Computed values

Formula & Space group & Case & expt. & Functional & Result \\
\hline
Ge2SiN4 & I-42d & neutral Ge-on-Si antisite, 28-atom cell & - & rSCAN & calculated maximum gap around the Fermi energy 3.028 eV; calculated E$_{gap}$ (HOMO-LUMO) 3.028 eV \\
rhombohedral PbMgSe$_{2}$ & R$\bar{3}$m & - & - & LDA & calculated maximum gap around the Fermi energy 0.623 eV; calculated E$_{gap}$ (HOMO-LUMO) 0.623 eV \\
orthorhombic ZrO$_{2}$ & Pnma & - & ZrO2 (P21/c): band gap 5.5 eV & PBE0@PBE & calculated maximum gap around the Fermi energy 7.000 eV; calculated E$_{gap}$ (HOMO-LUMO) 7.000 eV \\
tetragonal Y$_{2}$O$_{2}$Te & I4/mmm & Pb-on-Y substitution, x_Pb = 10% & - & PBE & calculated maximum gap around the Fermi energy 1.264 eV; calculated E$_{gap}$ (HOMO-LUMO) 0.000 eV \\
rhombohedral ordered In$_{0.5}$Al$_{0.5}$As$_{0.5}$Sb$_{0.5}$ & R3m & neutral As on the In site, -1.2% biaxial strain in the (0001) plane of the ordered structure, 28-atom supercell & - & PBE & calculated maximum gap around the Fermi energy 0.585 eV; calculated E$_{gap}$ (HOMO-LUMO) 0.585 eV \\
InSb$_{3}$Se$_{3}$Te$_{3}$ & - & neutral Te on the Se site (site 2 of 3) in a sheet, 20-atom simulation cell & - & HSE06@PBE & calculated maximum gap around the Fermi energy 0.805 eV; calculated E$_{gap}$ (HOMO-LUMO) 0.805 eV \\
Ge3Si3N8 & Pm & - & - & HSE06@PBE & calculated maximum gap around the Fermi energy 4.834 eV; calculated E$_{gap}$ (HOMO-LUMO) 4.834 eV \\
8H-SiC & P63mc & N substituting for C (site 1 of 4), 12.5% N & undoped SiC (8H, P63mc): band gap 2.86 eV (indirect, exciton gap) & HSE06 & calculated maximum gap around the Fermi energy 1.575 eV; calculated E$_{gap}$ (HOMO-LUMO) 0.000 eV \\
rhombohedral ordered Li$_{2}$S$_{0.5}$Se$_{0.5}$ & R$\bar{3}$m & - & - & PBEsol & calculated maximum gap around the Fermi energy 2.857 eV; calculated E$_{gap}$ (HOMO-LUMO) 2.857 eV \\
willemite-II Si$_{3}$N$_{4}$ & I$\bar{4}$3d & neutral Si on the N site, 28-atom simulation cell & undoped Si3N4 (Fd-3m): band gap 5.05 eV & HSE06@PBE & calculated maximum gap around the Fermi energy 2.063 eV; calculated E$_{gap}$ (HOMO-LUMO) 1.267 eV; total spin magnetic moment of the cell 1 μB; maximum site-projected spin moment 0.234 μB \\
Mg3MnO4 & C2/m & - & - & PBEsol0 & calculated maximum gap around the Fermi energy 4.559 eV; calculated E$_{gap}$ (HOMO-LUMO) 4.559 eV; maximum site-projected spin moment 4.201 μB \\
monoclinic K$_{2}$Sb$_{4}$S$_{7}$ & C2/c & Si-on-Sb substitution (4-fold site), on 1 of 8 sublattice sites & - & TPSS & calculated maximum gap around the Fermi energy 0.912 eV; calculated E$_{gap}$ (HOMO-LUMO) 0.000 eV \\